DFT results

H-LaBO₃ (P2₁/m), uniaxially strained by +2% along [001]; PET-MAD-S 1.6 (machine-learned potential); V/N: 12.9 Å^3/atom; vs experimental value: unstrained LaBO3 (P21/m): volume = 12.86 Å³/atom (diffraction)
Zn3SeTe2 (P3m1); DFT (PBEsol); V/N: 26.1 Å^3/atom
geikielite (MgTiO₃); DFT (PBEsol); a-axis length: 5.050 Å; c-axis lattice parameter: 13.85 Å; density: 3.913 g cm⁻³; mean distance to the closest neighbouring atom: 1.901 Å; vs experimental value: a = 5.056, c = 13.902 Å (geikielite, powder, 298 K, average of database entries), density = 3.896 g/cm³ (geikielite, ilmenite type, 299 K, X-ray diffraction)
TiNbCN (R3m), strained +1.12% in shear between [11̄00] and [0001]; LAK; N(E) within ~0.2 eV of E_F: 0.338 states/eV per atom
Mg₄Al₆O₁₂S (I4̄3m), lattice parameters set to Cd₄Al₆O₁₂S values; DFT (PBE); Poisson's ratio (Hill): 0.202; polycrystalline longitudinal sound velocity: 7.258 km s⁻¹; transverse elastic wave velocity in the polycrystal: 4.434 km s⁻¹; Debye temperature (elastic): 584.0 K
LaF₃ (Pnma), uniaxially strained by -1% along [100]; DFT (PBE); maximum first-shell bond length around lanthanum: 2.584 Å; mean strain normal to the load axis: 0.450 %
cubic SrTiO₃, +2.4% biaxial strain in (110), no Poisson relaxation; rigid-ion Morse (force field); ΔE vs. the undeformed cell: 16.65 meV atom⁻¹; ⟨σ_∥⟩ (tension positive): 8.685 GPa
Al₃As₂Sb (I4̄m2), uniaxially strained by -0.75% along [001]; r2SCAN+D3(BJ); hole effective mass (harmonic mean over directions): 0.243 m0
NaLaSn2O6 (C2/m); MACE-MPA-0 (machine-learned potential); bulk modulus: 47 GPa
B2NP (P3m1); DFT-LDA; calculated E_gap: 0.18 eV
BeZnTe₂ (P3m1); DFT (PBEsol); hole effective mass (harmonic mean over directions): 0.300 m0; Hill-averaged shear modulus G_H: 29.70 GPa; isotropic Young's modulus in the Voigt–Reuss–Hill (VRH) scheme: 75.36 GPa; C11: 94.79 GPa; C12: 35.75 GPa
NaCl; PBE0; calculated E_g^dir: 7.079 eV; vs experimental value: band gap = 8.5 eV (NaCl structure, approximate value)
theta-Al2O3 (C2/m), at 10 GPa; DFT (PBEsol); calculated E_gap: 4.88 eV; vs experimental value: Al2O3 (θ, C2/m) at ambient pressure: band gap = 7.4 eV
AuO₂ (Cmcm); MACE-MPA-0 (machine-learned potential) (remark: doubtful: it includes the strain energy of another functional's geometry); formation energy from the elements: 0.14 eV per atom
MgMn₂Se₄ (Fd3̄m), lattice parameters set to MgMn₂S₄ values; DFT-LDA; magnetic moment per atom: 0.57 Bohr magnetons per atom
NbMoAs₄ (Cm), uniaxially strained by +2.4% along [010]; r2SCAN meta-GGA; V/N: 17.8 Å^3/atom
Hf3Ti2N5 (R-3m), +2% uniaxial strain along [0001]; rev-vdW-DF2; N(E) within ~0.2 eV of E_F: 0.365 states/eV per atom
Li₂MnCoP₂ (P4̄m2), (001) in-plane biaxial strain of +1%; MACE-MPA-0 (machine-learned potential); lowest optical-branch frequency at the BZ center (negative for an imaginary mode): 176.1 cm^-1
Sc₂TaNbO₈ (P2), uniaxially strained by -1.5% along [001]; SevenNet-0 (machine-learned potential); V/N: 12.0 Å^3/atom
Ge3C5 (P-43m); DFT (PBE); bulk modulus: 198 GPa
SiGa (I4̄m2); SCAN; N(E) within ~0.2 eV of E_F: 0.401 states/eV per atom; average Fermi velocity: 12.19 10⁵ m/s
CaMg₂Al₂ (Cm); DFT (PBE); formation energy from the elements: -0.08 eV per atom
Hf₄ZrN₅ (R3̄m); LAK; N(E) within ~0.2 eV of E_F: 0.292 states/eV per atom
KAgIn2Se4 (I-4), at 2 GPa; DFT (PBEsol) (remark: doubtful: the gap is so narrow that the bands may be crossed or inverted); calculated E_g^dir: 0.196 eV
H2ZnO2, sheet, +1% biaxial strain in its plane; r2SCAN meta-GGA; lowest optical-branch frequency at the BZ center (negative for an imaginary mode): 224.8 cm^-1
MnFeNi₂ (P4/mmm); DFT (PBEsol); V/N: 10.8 Å^3/atom
Sb₂S₃ (C2/m); PBE+D3(BJ); V/N: 23.8 Å^3/atom; vs experimental value: Sb2S3 (Pnma): volume = 24.25 Å³/atom (diffraction)
KCuI3 (P63/mmc); DFT (PBE); calculated E_gap: 0.00 eV
ScNbSi₄ (I4/mmm); PET-OMat-S (machine-learned potential); formation energy from the elements: -0.19 eV per atom
Sc₂InAl₃N₆ (C2/m); PET-OMat-S (machine-learned potential); Hill-averaged shear modulus G_H: 103.7 GPa; isotropic Young's modulus in the Voigt–Reuss–Hill (VRH) scheme: 248.2 GPa; Poisson's ratio (Hill): 0.197; polycrystalline longitudinal sound velocity: 7.660 km s⁻¹; transverse elastic wave velocity in the polycrystal: 4.707 km s⁻¹; Debye temperature (elastic): 696.8 K
MgCd₂S₃ (P6₃mc), (101̄0) in-plane biaxial strain of +2%; DFT-LDA; V/N: 24.2 Å^3/atom
ScAlO3 (R3m); DFT (PBEsol); static dielectric constant: 14.9